First-principles data

formula, symmetry, case, measured, method, remark, top zone-centre optical mode [cm-1]
ZnSiN2, P3m1, +1.2% biaxial strain in the (0001) plane, -, PET-OMAD-S (machine-learned potential), without LO-TO splitting, 1030
Cd4HgS5, Imm2, +1% biaxial strain in the (001) plane, -, Stillinger-Weber (force field), without LO-TO splitting, 377
orthorhombic GeSi3, Pmn2_1, -, "Si0.75Ge0.25 (diamond-type random alloy, Fd-3m): highest zone-centre phonon = 502 cm⁻¹ (film, 300 K, Raman scattering)", SevenNet-l3i5 (machine-learned potential), without LO-TO splitting, 444
CsCl-type CoSi, Pm-3m, +3.6% biaxial strain in the (111) plane, "unstrained CoSi (B20 cubic, P213): highest zone-centre phonon = 423.4 cm⁻¹ (single crystal, 40 K, inelastic neutron scattering)", DFT (r2SCAN), without LO-TO splitting, 356
hexagonal BaBe3O4, P-62c, -, -, DFT (r2SCAN), without LO-TO splitting, 959
orthorhombic Ti5Mo2C3N4, Imm2, -, -, PET-OMAD-S (machine-learned potential), without LO-TO splitting, 687
WO2, -, sheet, -, DFT (PBE), without LO-TO splitting, 700
CoAuSn8, C222, -, -, SevenNet-0 (machine-learned potential), without LO-TO splitting, 161
Bi2Se2Te, -, nanosheet, -, DFT-LDA, without LO-TO splitting, 176
trigonal Si3Ge2Sn, P3m1, "+1% biaxial strain in the (0001) plane, other dimensions held", -, DFT (r2SCAN), without LO-TO splitting, 464
orthorhombic ZrSiO4, Cmmm, -, "ZrSiO4 (zircon, tetragonal, I41/amd): highest zone-centre phonon = 1008 cm⁻¹ (Raman spectroscopy)", PET-OMat-S (machine-learned potential), without LO-TO splitting, 816
trigonal Cd3SSeTe, P3m1, -, -, MACE-MPA-0 (machine-learned potential), without LO-TO splitting, 243
MgCu2, Fd-3m, at 10 GPa, -, DFT (PBEsol), without LO-TO splitting, 369
tetragonal SrAgOF, P4/nmm, at 8 GPa, -, PET-OMat-S (machine-learned potential), without LO-TO splitting, 402
GaTe, -, "nanosheet, +2.4% biaxial strain in its plane", -, DFT (PBE), without LO-TO splitting, 268
cubic InBSeF4, F-43m, -, -, PET-MAD-S 1.6 (machine-learned potential), without LO-TO splitting, 1046